Within PBE, MgSnN2 (space group P3m1) (remark: without LO-TO splitting) is found to have an ω_max(Γ) of 642 cm^-1. monoclinic ordered Hf0.5Zr0.5 (space group Cm, monoclinic) was studied in PET-MAD-S 1.6 (machine-learned potential) (remark: without LO-TO splitting), where its ω_max(Γ) equals 170 cm^-1. Within PBE, trigonal Ga5ScN6 (space group P3m1, trigonal) (on the lattice of Ga5AlN6) (remark: without LO-TO splitting) is found to have an ω_max(Γ) of 748 cm^-1. Within PBEsol, tetragonal Ti2CN (space group P4/mmm, tetragonal) (+1.6% uniaxial strain along [100], other dimensions held) (remark: without LO-TO splitting) is found to have an ω_max(Γ) of 611 cm^-1. KTi2CP (space group P4mm) (-2.25% biaxial strain in the (110) plane) was studied in MACE-MPA-0 (machine-learned potential) (remark: without LO-TO splitting), where its ω_max(Γ) equals 438 cm^-1. orthorhombic Pb3ZrTi2O9 (space group Cmm2, orthorhombic) was studied in PBE (remark: without LO-TO splitting), where its ω_max(Γ) equals 751 cm^-1. BaYO3 (space group Imma) was studied in SevenNet-l3i5 (machine-learned potential) (remark: without LO-TO splitting), where its ω_max(Γ) equals 618 cm^-1. A sheet of HfS2 (+2.25% biaxial strain in its plane) was studied in MS2 (remark: without LO-TO splitting), where its ω_max(Γ) equals 317 cm^-1. cubic MoC (space group F-43m, cubic) was studied in PBE (remark: without LO-TO splitting), where its ω_max(Γ) equals 555 cm^-1. rhombohedral ordered Mg0.2Zn0.8O (space group R3m, rhombohedral) was studied in MACE-MPA-0 (machine-learned potential) (remark: without LO-TO splitting), where its ω_max(Γ) equals 548 cm^-1. trigonal CdSiCS (space group P3m1, trigonal) (-1.5% uniaxial strain along [0001]) was studied in SevenNet-0 (machine-learned potential) (remark: without LO-TO splitting), where its ω_max(Γ) equals 674 cm^-1. Within EAM (force field), orthorhombic FeCoPtNi (space group Pmmm, orthorhombic) (remark: without LO-TO splitting) is found to have an ω_max(Γ) of 278 cm^-1. Within PBE, orthorhombic TiW (space group Cmmm, orthorhombic) (+1.2% shear strain between [010] and [100]) (remark: without LO-TO splitting) is found to have an ω_max(Γ) of 229 cm^-1. Within r²SCAN, Ga5AlP6 (space group C222) (+2.4% biaxial strain in the (001) plane) (remark: without LO-TO splitting) is found to have an ω_max(Γ) of 435 cm^-1. Within PET-OMat-S (machine-learned potential), cubic Co2AgAl (space group Fm-3m, cubic) (remark: without LO-TO splitting) is found to have an ω_max(Γ) of 275 cm^-1. rutile GeO2 (space group P42/mnm) (-0.75% uniaxial strain along [110]) was studied in PBE (remark: without LO-TO splitting), where its ω_max(Γ) equals 794 cm^-1. In the lab, unstrained GeO2 (rutile-type, P42/mnm) shows a highest zone-centre phonon of 873 cm⁻¹ (300 K, micro-Raman spectroscopy). ε-FeSi (space group P213) (-3% uniaxial strain along [001]) was studied in SevenNet-0 (machine-learned potential) (remark: without LO-TO splitting), where its ω_max(Γ) equals 414 cm^-1. As measured, unstrained FeSi (cubic B20, P213) has a highest zone-centre phonon of 436 cm⁻¹ (Raman scattering). orthorhombic BaMnPbAs (space group Imm2, orthorhombic) was studied in MACE-MPA-0 (machine-learned potential) (remark: without LO-TO splitting), where its ω_max(Γ) equals 189 cm^-1. Within r²SCAN, SrPtSb (space group P-6m2) (on the lattice of BaPtSb) (remark: without LO-TO splitting) is found to have an ω_max(Γ) of 170 cm^-1. Within Stillinger-Weber (force field), trigonal ordered Hg0.5Zn0.5S (space group P3m1, trigonal) (remark: without LO-TO splitting) is found to have an ω_max(Γ) of 449 cm^-1. Within SevenNet-l3i5 (machine-learned potential), tetragonal YNbO4 (space group P-4m2, tetragonal) (remark: without LO-TO splitting) is found to have an ω_max(Γ) of 635 cm^-1. When YNbO4 (M fergusonite (monoclinic), C2/c) is measured, the highest zone-centre phonon is 832 cm⁻¹ (Raman-active modes only, Raman spectroscopy). tetragonal HfZn2Al (space group P4/mmm, tetragonal) was studied in PET-OMat-S (machine-learned potential) (remark: without LO-TO splitting), where its ω_max(Γ) equals 294 cm^-1. orthorhombic MgSiAs2 (space group Pna21, orthorhombic) was studied in MACE-MPA-0 (machine-learned potential) (remark: without LO-TO splitting), where its ω_max(Γ) equals 374 cm^-1. trigonal ordered Na0.5Li2.5Bi (space group P3m1, trigonal) was studied in PET-OMat-S+D3(BJ) (machine-learned potential) (remark: without LO-TO splitting), where its ω_max(Γ) equals 383 cm^-1. Within LDA, tetragonal Li2BiH5 (space group I4/m, tetragonal) (remark: without LO-TO splitting) is found to have an ω_max(Γ) of 1529 cm^-1. monoclinic MgCdMn2O4 (space group Pm, monoclinic) was studied in MACE-MPA-0 (machine-learned potential) (remark: without LO-TO splitting), where its ω_max(Γ) equals 483 cm^-1. rhombohedral Zr3Ge3N8 (space group R-3m, rhombohedral) was studied in PET-OMat-S (machine-learned potential) (remark: without LO-TO splitting), where its ω_max(Γ) equals 805 cm^-1. InP (-1% biaxial strain in the (001) plane) was studied in GFN1-xTB (tight binding) (remark: without LO-TO splitting), where its ω_max(Γ) equals 338 cm^-1. When unstrained InP (zinc blende, F-43m) is measured, the highest zone-centre phonon is 305 cm⁻¹ (single crystal, 300 K, Raman scattering). trigonal InAl2As3 (space group P3m1, trigonal) was studied in r²SCAN (remark: without LO-TO splitting), where its ω_max(Γ) equals 372 cm^-1. tetragonal ordered W0.5Mo0.5O3 (space group P4mm, tetragonal) (+1.5% biaxial strain in the (001) plane, other dimensions held) was studied in PET-MAD-S 1.6 (machine-learned potential) (remark: without LO-TO splitting), where its ω_max(Γ) equals 941 cm^-1. Within PET-OMat-S (machine-learned potential), wurtzite MgS (remark: without LO-TO splitting) is found to have an ω_max(Γ) of 326 cm^-1. Experimentally, MgS (Fm-3m) has a highest zone-centre phonon of 240 cm⁻¹ (infrared spectroscopy). rhombohedral Li2SnWS6 (space group R3, rhombohedral) was studied in PET-OMat-S (machine-learned potential) (remark: without LO-TO splitting), where its ω_max(Γ) equals 419 cm^-1.